Computed values

* Ti4CN3 (No. 221): DFT-r2SCAN bulk modulus K 288 GPa
* tetragonal perovskite barium metatitanate: DFT-PBEsol electron band mass 0.63 m₀; vs expt.: electron mass 6.5 m_e (n-type)
* tantalum germanide Ta5Ge3 (No. 140), +0.5% strain applied along the [110] axis: DFT-PBE atomic volume 16.8 Å^3/atom
* CrTaO4 (I41md): DFT-PBEsol atomic volume 10.8 Å^3/atom
* cubic perovskite KMgF3 (Pm-3m), +3.6% biaxial strain in the (001) plane: PBEsol+D3(BJ) atomic volume 13.0 Å^3/atom; vs expt.: unstrained KMgF3 (Pm-3m): volume 12.67 Å³/atom (diffraction)
* lithium bismuth oxide Li3BiO4 (No. 31): DFT-PBEsol electron band mass 0.49 m₀
* Sn2HfNbO6 (P4/mmm): MACE-MPA-0 (machine-learned potential) lowest zone-center optical phonon frequency (negative if imaginary) -115.1 cm-1
* In3P2Sb (No. 119), lattice fixed to that of In3As2Sb: WC computed band gap 0.00 eV
* titanium copper antimonide TiCuSb (No. 194), lattice fixed to that of TiCuBi: DFT-PBEsol D(E) averaged from about 0.2 eV below to about 0.2 eV above EF 0.992 states/eV per atom, spin polarization near EF 3.76 %, largest single-site spin moment (m_max) 0.571 μ_B
* Sn2GeSi3N8 (No. 6), +0.75% shear, axes [010] and [100]: DFT-PBE computed lowest direct bandgap 1.858 eV
* lanthanum iron aluminum oxide La2FeAlO6 (No. 148), +1.5% equibiaxial strain in (0001): DFT-PBEsol D(E) averaged from about 0.2 eV below to about 0.2 eV above EF 0.783 states/eV per atom, spin polarization near EF -28.87 %, mean in-plane stress σ∥ (positive = tensile) 1.372 GPa
* Ge2As2Te5 (No. 164), under 0.5 GPa: GW (G0W0@PBE) (remark: doubtful: the step to a band edge, which was taken from another method's bands, may not hold here) computed lowest direct bandgap 0.387 eV